* monoclinic W$_{4}$STe$_{7}$ (Cm, #8), antimony-on-tellurium substitution (site 2 of 7), sublattice concentration 1/14: DFT-LDA calculated widest gap near the Fermi level 0.526 eV, calculated gap between filled and empty levels 0.000 eV
* 3R-CuScO$_{2}$: HSE calculated widest gap near the Fermi level 3.632 eV, calculated gap between filled and empty levels 3.632 eV; vs lab value: optical gap 3.88 eV (3-layer polytype, powder, UV-vis absorption spectra)
* monoclinic Zn$_{2}$Cd$_{4}$S$_{5}$Te (Cm, #8), neutral vacancy on the cadmium sublattice (site 1 of 4), periodic cell with 24 atoms: vdW-DF2 (remark: doubtful: the moment doesn't fit the electron count, so bands are partly filled on this k-mesh) calculated widest gap near the Fermi level 0.848 eV, calculated gap between filled and empty levels 0.000 eV
* tetragonal CaCsHF$_{2}$ (P4/mmm, #123): AM05 calculated widest gap near the Fermi level 4.271 eV, calculated gap between filled and empty levels 4.271 eV
* delafossite InCuO$_{2}$ (R$\bar{3}$m, #166), iridium-on-copper substitution, sublattice concentration 1/13: HSE calculated widest gap near the Fermi level 0.981 eV, calculated gap between filled and empty levels 0.981 eV, net spin moment of the cell 2 μB, largest spin moment on one atom 1.240 μB
* monoclinic GaLa$_{2}$N$_{3}$ (C2/c, #15): SG4 calculated widest gap near the Fermi level 1.734 eV, calculated gap between filled and empty levels 1.734 eV
* monoclinic HgCa$_{2}$Br$_{6}$ (C2/m, #12), neutral mercury antisite on the calcium site, periodic cell with 27 atoms: HISS calculated widest gap near the Fermi level 3.426 eV, calculated gap between filled and empty levels 3.426 eV
* monoclinic ZnCdMgO$_{3}$ (P2/m, #10), neutral magnesium antisite on the zinc site (site 1 of 2), periodic cell with 24 atoms: B1WC calculated widest gap near the Fermi level 1.986 eV, calculated gap between filled and empty levels 1.986 eV
* Mg3CdZn2S6 (R3m), O substituting for S (site 5 of 6), 1 in 18: r²SCAN calculated widest gap near the Fermi level 2.343 eV, calculated gap between filled and empty levels 2.343 eV
* orthorhombic SrO$_{6}$Cl$_{2}$ (Fdd2, #43), bromine-on-chlorine substitution, sublattice concentration 1/8: DD-r²SCANH calculated widest gap near the Fermi level 8.536 eV, calculated gap between filled and empty levels 8.536 eV
* hexagonal GaYO$_{3}$ (P6$_{3}$cm, #185), tellurium-on-gallium substitution, sublattice concentration 1/6: HSE (remark: doubtful: a missing or small moment may come from starting with too little spin, or none) calculated widest gap near the Fermi level 1.387 eV, calculated gap between filled and empty levels 0.000 eV, net spin moment of the cell 0.000 μB, largest spin moment on one atom 0.000 μB
* orthorhombic S (P2$_{1}$2$_{1}$2$_{1}$, #19), neutral lattice vacancy (site 2 of 4), periodic cell with 32 atoms: HSE06+D3(BJ) calculated widest gap near the Fermi level 2.821 eV, calculated gap between filled and empty levels 2.821 eV; vs lab value: undoped S (Fddd): band gap 2.5 eV
* monoclinic Ti$_{3}$Pb$_{2}$SrO$_{9}$ (Pm, #6), neutral vacancy on the oxygen sublattice (site 6 of 9), periodic cell with 30 atoms: HSE calculated widest gap near the Fermi level 1.976 eV, calculated gap between filled and empty levels 1.058 eV
* Ca2Ta2O7 (Fd-3m): MS-PBEl calculated widest gap near the Fermi level 2.532 eV, calculated gap between filled and empty levels 2.532 eV
* InAl2As3 (Cc), Ti substituting for Al (site 1 of 2), 1 in 12: r²SCAN+rVV10 calculated widest gap near the Fermi level 0.722 eV, calculated gap between filled and empty levels 0.464 eV
* tarbuttite (HZn$_{2}$PO$_{5}$): LAK calculated widest gap near the Fermi level 4.044 eV, calculated gap between filled and empty levels 4.044 eV
* monoclinic Zn$_{5}$CdS$_{5}$Se (Cm, #8), neutral selenium antisite on the sulfur site (site 3 of 5), periodic cell with 36 atoms: HISS calculated widest gap near the Fermi level 2.974 eV, calculated gap between filled and empty levels 2.974 eV
* Bi$_{2}$Sb$_{2}$Ga$_{2}$Te$_{9}$, 2D sheet: HSE calculated widest gap near the Fermi level 1.261 eV, calculated gap between filled and empty levels 1.261 eV
* SnGe3Si6 (I-4m2): DFT-LDA calculated widest gap near the Fermi level 0.227 eV, calculated gap between filled and empty levels 0.227 eV
* NaSnGaF6 (P312), neutral Cu interstitial, 27-atom cell: DD-RSH-CAM calculated widest gap near the Fermi level 5.782 eV, calculated gap between filled and empty levels 5.782 eV, net spin moment of the cell 1 μB, largest spin moment on one atom 0.834 μB
* chalcopyrite AlCuSe$_{2}$ (I$\bar{4}$2d, #122), silver-on-copper substitution, 10% Ag doping: HSE calculated widest gap near the Fermi level 2.255 eV, calculated gap between filled and empty levels 2.255 eV; vs lab value: undoped AlCuSe2 (I-42d): band gap 2.67 eV (295 K)
* monoclinic Cd$_{2}$MgS$_{2}$Se (Cm, #8), neutral vacancy on the cadmium sublattice (site 4 of 4), periodic cell with 36 atoms: GGA-PBEsol calculated widest gap near the Fermi level 1.205 eV, calculated gap between filled and empty levels 1.205 eV
* monoclinic Zn$_{2}$CdO$_{3}$ (Cc, #9): r²SCAN calculated widest gap near the Fermi level 0.570 eV, calculated gap between filled and empty levels 0.570 eV
* tetragonal CdCu$_{2}$GeSe$_{4}$, gold-on-copper substitution, 25% Au doping: HSE calculated widest gap near the Fermi level 0.687 eV, calculated gap between filled and empty levels 0.687 eV; vs lab value: undoped CdCu2GeSe4 (tetragonal stannite, I-42m): band gap 1.2 eV (single crystal, 300 K, optical absorption)
* cubic RhAgCaH$_{6}$ (F$\bar{4}$3m, #216), indium-on-calcium substitution, sublattice concentration 1/8: HSE calculated widest gap near the Fermi level 2.696 eV, calculated gap between filled and empty levels 0.000 eV
* hexagonal Ca$_{3}$Ba$_{3}$As$_{2}$P$_{4}$ (P$\bar{6}$2m, #189), neutral arsenic self-interstitial, periodic cell with 36 atoms: GGA-PBEsol calculated widest gap near the Fermi level 0.440 eV, calculated gap between filled and empty levels 0.000 eV
* CaGeO3 perovskite (Pnma), Zn substituting for Ge, 1 in 8: DFT-LDA (remark: doubtful: the moment doesn't fit the electron count, so bands are partly filled on this k-mesh) calculated widest gap near the Fermi level 2.307 eV, calculated gap between filled and empty levels 0.000 eV
* anatase TiO$_{2}$, biaxially strained by -1% in the (001) plane: PBE0 calculated widest gap near the Fermi level 4.559 eV, calculated gap between filled and empty levels 4.559 eV; vs lab value: unstrained TiO2 (anatase, I41/amd): band gap 3.2 eV
* monoclinic YBaF$_{5}$ (C2/c, #15): HSE calculated widest gap near the Fermi level 9.692 eV, calculated gap between filled and empty levels 9.692 eV
* Ca3Mg2Cu2P4 (P-3m1), neutral Cu-on-P antisite (7-fold site), 33-atom cell: TASK calculated widest gap near the Fermi level 0.277 eV, calculated gap between filled and empty levels 0.207 eV
* ilmenite-type ZnSiO$_{3}$ (R$\bar{3}$, #148), germanium-on-silicon substitution, 7.14% Ge doping: r²SCAN (remark: doubtful: the cell isn't fully relaxed) calculated widest gap near the Fermi level 4.574 eV, calculated gap between filled and empty levels 4.574 eV
* monoclinic Ag$_{2}$ThRb$_{2}$Se$_{4}$ (C2/m, #12), neutral selenium antisite on the silver site, periodic cell with 27 atoms: HSE calculated widest gap near the Fermi level 1.831 eV, calculated gap between filled and empty levels 0.000 eV